Task: estimate the HSE06 result for FeIr₆Cu in P4/mmm, #123 (uniaxially strained by -1.2% along [110]).
Answer: calculated energy band gap 0.00 eV

Task: estimate the PET-OMat-S (machine-learned potential) result for CsCl-type RhGa.
Answer: average volume per atom 14.0 Å^3/atom
In the lab, RhGa (Pm-3m) shows a volume of 13.55 Å³/atom (diffraction).

Task: estimate the LDA result for FeSe in P6₃/mmc, #194 (remark: doubtful: it relaxed to a cell whose proportions differ from the given one's by over 8%).
Answer: magnetization M 0.00 μ_B/atom

Task: estimate the revTPSS result for AlB₂N₃ in C2/m, #12 (at 1 GPa).
Answer: calculated smallest valence-to-conduction band gap at the same k-point 3.051 eV

Q: What does LDA give for MnRu₂PtNi₄ in P4/mmm, #123?
A: The lowest zone-centre optic mode frequency (negative when imaginary) is 113.1 1/cm.

Q: What does PBEsol give for Ru₂Co₃PtAl₂ in Pmmm, #47 (remark: doubtful: it relaxed to a cell whose proportions differ from the given one's by over 8%)?
A: The electronic DOS in a window of about ±0.2 eV centered on the Fermi energy is 1.086 states/eV per atom.

Task: estimate the r2SCAN result for TaMoAuAl5 in Pmm2 (+0.5% biaxial strain in the (100) plane).
Answer: electronic DOS in a window of about ±0.2 eV centered on the Fermi energy 0.278 states/eV per atom, E_strain 0.533 meV/atom and mean biaxial stress (tension positive) 1.144 GPa

Task: estimate the rev-vdW-DF2 result for Ta₂HfS₂Se₄ in P3m1, #156.
Answer: heat of formation -1.03 eV/atom

Q: What does PBEsol+D3 give for Rb₂MgCdF₆ in Fm-3m, #225 (remark: doubtful: it includes the strain energy of another functional's geometry)?
A: The heat of formation is -3.07 eV/atom.

Task: estimate the PBEsol result for Ga₃PAs₂ in Immm, #71.
Answer: calculated energy band gap 0.00 eV

Q: What does r2SCAN+D3(BJ) give for CaYCu₂Sn₂ in P-3m1, #164?
A: The electronic DOS in a window of about ±0.2 eV centered on the Fermi energy is 0.441 states/eV per atom.

Task: estimate the HSE06+D3 result for MgV₂O₂F₈ in C2/m, #12 (ε_biax = +2% in the (001) plane, all other strains zero).
Answer: calculated smallest valence-to-conduction band gap at the same k-point 5.497 eV, E_strain 2.200 meV/atom and mean biaxial stress (tension positive) 1.706 GPa